Ru3Ge (ruthenium germanide) (P6_3/mmc, No. 194); r2SCAN; unit-cell parameter a: 5.460 angstrom; length of lattice vector c: 4.259 angstrom; crystallographic density D_x: 11.35 g/cm^3; average nearest-neighbor distance ⟨d_NN⟩: 2.635 angstrom; avg. distance from Ge to its 12 NNs: 2.682 angstrom
L12 TiRh3, Y-for-Ti substitution, doped with 12.5% yttrium; r2SCAN; unit-cell parameter a: 3.846 angstrom; average bond length at the dopant site (12 nearest neighbors): 2.810 angstrom; change in cell volume per atom: 2.013 %
Cu3 Sb1 Se4 (I-42m, No. 121), Mo-for-Sb substitution, 1 in every 4 substituted; r2SCAN; unit-cell parameter a: 5.648 angstrom; length of lattice vector c: 11.20 angstrom; average bond length at the dopant site (4 nearest neighbors): 2.386 angstrom; change in cell volume per atom: -1.420 %
N3 P1 Zn2 (Cmc2_1, No. 36), Se-for-P substitution, 1 in every 6 substituted; HSE06; unit-cell parameter a: 9.354 angstrom; lattice parameter b: 5.453 angstrom; length of lattice vector c: 5.073 angstrom; average bond length at the dopant site (4 nearest neighbors): 1.902 angstrom; change in cell volume per atom: 2.899 %
V3Se4 (C2/m); r2SCAN; unit-cell parameter a: 13.42 angstrom; lattice parameter b: 3.424 angstrom; length of lattice vector c: 6.159 angstrom; crystallographic density D_x: 6.111 g/cm^3; average nearest-neighbor distance ⟨d_NN⟩: 2.490 angstrom; cell angle beta (conventional cell): 115.8 degrees; vs experimental value: a = 13.247, b = 3.463, c = 6.204 Å (single crystal, single-crystal structure refinement, on the paper's own axes)
In1 Sb1 Se1 Te2, nanosheet; HSE06; unit-cell parameter a: 4.191 angstrom; thickness d from the bottommost to the topmost atom: 6.726 angstrom
rhombohedral perovskite BiAlO3; PBEsol; unit-cell parameter a: 5.363 angstrom; length of lattice vector c: 13.26 angstrom; vs experimental value: a = 5.375, c = 13.393 Å (trigonal)
CoSn2 (cobalt distannide) (I4/mcm, No. 140), Nb-for-Sn substitution, 1 in every 16 substituted; r2SCAN; unit-cell parameter a: 6.276 angstrom; length of lattice vector c: 5.429 angstrom; average bond length at the dopant site (15 nearest neighbors): 3.095 angstrom; change in cell volume per atom: -1.098 %
Nb4Al2CN (P-3m1), Ti substituting for Nb (next to 3 C), 1 in 16; r2SCAN; unit-cell parameter a: 3.037 angstrom; length of lattice vector c: 14.19 angstrom; average bond length at the dopant site (3 nearest neighbors): 2.116 angstrom; change in cell volume per atom: -0.472 %
ordered In0.375Ga0.125Al0.5N (P3m1, No. 156), P-for-N substitution (site 2 of 8), 1 in every 32 substituted; r2SCAN; unit-cell parameter a: 3.294 angstrom; length of lattice vector c: 21.52 angstrom; average bond length at the dopant site (4 nearest neighbors): 2.275 angstrom; change in cell volume per atom: 1.914 %
intermetallic MgZr3Ti2 (P4/mmm, No. 123); r2SCAN; unit-cell parameter a: 3.051 angstrom; length of lattice vector c: 13.71 angstrom; crystallographic density D_x: 5.123 g/cm^3; average nearest-neighbor distance ⟨d_NN⟩: 3.008 angstrom; minimum atomic pair distance r_min: 2.987 angstrom
ordered HgS0.5Te0.5 (Fdd2, No. 43); r2SCAN; unit-cell parameter a: 8.858 angstrom; lattice parameter b: 8.859 angstrom; length of lattice vector c: 12.46 angstrom; crystallographic density D_x: 7.620 g/cm^3; average nearest-neighbor distance ⟨d_NN⟩: 2.652 angstrom; avg. distance from S to its 4 NNs: 2.593 angstrom